At the DFT (r2SCAN) level, Zr3MoC4 (I4/mmm, tetragonal) shows an average volume per atom of 12 Å3/atom. According to DFT (r2SCAN), SrCaFeSnO6 (F-43m, cubic) has an average volume per atom of 12 Å3/atom. At the MACE-MPA-0 (machine-learned potential) level, Al2B4SbPAs4 (Cm, monoclinic) shows an average volume per atom of 17 Å3/atom. At the LAK level, HfS (P6_3/mmc, hexagonal) shows an average volume per atom of 17 Å3/atom. At the hybrid DFT (HSE06) level, PbMg2S3 (P3m1, trigonal) shows an average volume per atom of 26 Å3/atom. According to DFT-PBEsol, Na8Mo2N4SO3 (P1) (at 7.5 GPa) has an average volume per atom of 14 Å3/atom. In the lab, unstrained InN (P63mc) shows a volume of 15.39 Å³/atom (diffraction). According to DFT-PBEsol, InN (P42/mnm) (-0.5% biaxial strain in the (001) plane) has an average volume per atom of 16 Å3/atom. Measurements on C20H14N2S6 (P21/c) at ambient pressure find a volume of 12.11 Å³/atom (271 K, diffraction). At the PET-MAD-S 1.6+D3(BJ) (machine-learned potential) level, C20H14N2S6 (P2_1/c, monoclinic) (external pressure of 3 GPa) shows an average volume per atom of 10 Å3/atom. At the r2SCAN-L level, BaTlO3 (Pm-3m, cubic) shows an average volume per atom of 16 Å3/atom. According to DFT (r2SCAN), MnNbZn4 (F-43m, cubic) has an average volume per atom of 15 Å3/atom. Measurements on C4H4N6S2 (C2/c) at ambient pressure find a volume of 11.82 Å³/atom (293 K, diffraction). At the MACE-MPA-0+D3(BJ) (machine-learned potential) level, C4H4N6S2 (C2/c, monoclinic) (external pressure of 2 GPa) (remark: doubtful: it relaxed to a cell whose proportions differ from the given one's by over 8%) shows an average volume per atom of 11 Å3/atom. According to hybrid DFT (HSE06), BaSrRhH5 (Imm2) has an average volume per atom of 15 Å3/atom. At the hybrid DFT (HSE06) level, Ni2AuZn (P4/mmm) (remark: doubtful: the cell isn't fully relaxed) shows an average volume per atom of 14 Å3/atom. At the MACE-MPA-0 (machine-learned potential) level, La4Zn2Al (R-3m) shows an average volume per atom of 29 Å3/atom. At the DFT (r2SCAN) level, LaPtGeSi (Cmcm, orthorhombic) shows an average volume per atom of 20 Å3/atom. At the DFT (LDA) level, CaAg6Pb2 (P4/mmm, tetragonal) shows an average volume per atom of 21 Å3/atom.